Computed values

TaNbAsP(11-20) slab (space group P3m1), thickness t = 10.1 Å
functional: PBE
vacuum work function: 4.12 eV

W3S3TeSe2 (space group Cm)
functional: r2SCAN+D3(BJ)
electron effective mass m*: 0.62 m0

Ge3SSeTe (space group Cm), neutral Ge_Te, 24-atom cell, μi = μi(pure element)
functional: LDA
remark: doubtful: it includes the strain energy of another functional's geometry
defect formation energy: 1.48 eV

Pd4ZrSi (space group P-6)
functional: r2SCAN
calculated band gap: 0.00 eV

Zr3Ti3V2C4N4 (space group P2/m)
functional: PBE
formation enthalpy: -1.17 eV/atom

CdHgZn2S4 (space group R3m), neutral Cd vacancy, 32-atom cell
functional: AM05
remark: doubtful: the moment doesn't fit the electron count, so bands are partly filled on this k-mesh
net spin magnetization integrated over the cell: 0.855 μ_B
maximum site-projected spin moment: 0.149 μ_B

ordered In0.25Ga0.75Se, Zn_In in a sheet, site fraction 1/4
functional: r2SCAN
calculated maximum gap around the Fermi energy: 1.463 eV
calculated highest occupied to lowest unoccupied eigenvalue gap: 0.352 eV

W3GeSi5 (space group Fmm2), Ga substituting for Si (next to 3 Ge, 2 Si and 5 W), 1 in 15
functional: PBEsol
a-axis lattice constant: 4.558 angstrom
lattice constant b: 13.67 angstrom
cell length c: 7.913 angstrom
doped-site bond distance d_avg, averaged over the 10 nearest neighbours: 2.654 angstrom
change in average atomic volume: 0.617 %

Hf4Zr3TiS16 (space group P-3m1)
functional: PBE+D3(BJ)
density: 5.026 g/cm^3
⟨dNN⟩: 2.514 angstrom
a-axis lattice constant: 7.190 angstrom
cell length c: 11.43 angstrom
mean Zr–neighbor distance (6 nearest neighbors): 2.551 angstrom
mean Ti–neighbor distance (6 nearest neighbors): 2.453 angstrom

ordered Zr0.5Ti0.5Se2 (space group P2/m), sheet, 1-layer
functional: PBE+D3(BJ)
remark: doubtful
vacuum work function: 5.25 eV

SnPt2Se6 (space group P-3m1), Sb_Se (site 1 of 3), site fraction 1/24
functional: PBE
mean density of states in a window of roughly ±0.4 eV centred on EF: 0.192 states/eV per atom

In2Hf2O7 (space group C2/m)
functional: SevenNet-l3i5 (machine-learned potential)
remark: doubtful: the cell is unstable against strain in DFT
bulk modulus: 107 GPa

Zn2Cd4Se3Te3 (space group Cm)
functional: PET-MAD-S 1.6 (machine-learned potential)
bulk modulus: 45 GPa

VPtNi (space group Imm2)
functional: PET-OMat-S (machine-learned potential)
G_Hill: 94.62 GPa
Hill Young's modulus EH: 248.6 GPa

titanium monoselenide (TiSe) (space group P63/mmc), (10-10) surface, thickness t = 8.7 Å
functional: PBEsol
vacuum work function: 3.90 eV

NbMo(100) slab (space group Cmmm), thickness t = 4.8 Å
functional: PBEsol
remark: doubtful: it includes the strain energy of another functional's geometry
specific surface energy: 3.24 J/m^2

Zr2CS MAX phase (space group P63/mmc), N substituting for C, 25% N
functional: PBEsol
mean density of states in a window of roughly ±0.4 eV centred on EF: 0.285 states/eV per atom

rutile hafnium oxide(001) slab, thickness t = 4.9 Å
functional: SevenNet-0 (machine-learned potential)
specific surface energy: 2.20 J/m^2

Al2InGa3As6 (space group P31m)
functional: PBE
remark: doubtful: it includes the strain energy of another functional's geometry
formation enthalpy: -0.35 eV/atom

alpha-aluminum(001) slab, thickness t = 10.0 Å
functional: LDA
specific surface energy: 1.08 J/m^2
observed: Al (Fm-3m): mean surface energy = 0.98 J/m² (crystal-vapor)

ordered Al0.5In0.5N (space group R3m), neutral V_In, 28 atoms/cell
functional: r2SCAN
average outward displacement of the defect's nearest neighbors: 0.035 angstrom
max. displacement of host atoms: 0.196 angstrom

PbNiI4 (space group C2/m), sheet, 1 layer
functional: rev-vdW-DF2
electron affinity (EA): 5.32 eV

ordered W0.5Mo0.5Al5 (space group P312), Ga_Al (site 2 of 5), site fraction 1/30
functional: PBE
remark: doubtful: it includes the strain energy of another functional's geometry
ΔE_sub: 0.45 eV

HfCo2Si(110) slab (space group P4/mmm), thickness t = 3.9 Å
functional: PBEsol
⟨dNN⟩: 2.447 angstrom
geometric slab thickness excluding atomic radii: 2.313 angstrom
minimum distance between any two atoms: 2.369 angstrom

GaAl2N3 (space group Pm), Ti_Ga (site 1 of 2), site fraction 1/4
functional: revPBE
remark: doubtful: the moment doesn't fit the electron count, so bands are partly filled on this k-mesh
calculated maximum gap around the Fermi energy: 2.979 eV
calculated highest occupied to lowest unoccupied eigenvalue gap: 0.000 eV
observed: GaAl2N3 (alloy, P63mc): band gap = 4.87 eV (film, optical transmittance and reflectance)

hafnium pentatelluride (HfTe5), S_Te (next to 2 Hf and 1 Te) in a sheet, 5% S substitution
functional: PBE
vacuum work function: 4.54 eV

zirconium ditelluride (ZrTe2) (space group P-3m1), sheet, number of layers: 3
functional: LDA
mean density of states in a window of roughly ±0.2 eV centred on EF: 0.325 states/eV per atom

tungsten disulfide (WS2) (space group P63/mmc), sheet, number of layers: 2
functional: HSE06
electron affinity (EA): 3.70 eV
observed: WS2 (R3m): electron affinity = 3.62 eV (film, 1 layer, inverse photoemission with UPS)

face-centered cubic copper, Fe_Cu, site fraction 1/27
functional: LDA
remark: doubtful
mean density of states in a window of roughly ±0.4 eV centred on EF: 0.423 states/eV per atom

CdHgBe3Se5 (space group Imm2), neutral Se_Hg, 50-atom cell, μi = μi(pure element)
functional: r2SCAN
remark: doubtful: it includes the strain energy of another functional's geometry
defect formation energy: 1.53 eV

Fe2Pt3Pd3 (space group P4mm)
functional: PBE
a-axis lattice constant: 3.897 angstrom
cell length c: 7.797 angstrom

TaNbS2Se2 (space group C2/m), sheet, 1 layer
functional: PBE+D3(BJ)
cleavage energy: 0.52 J/m^2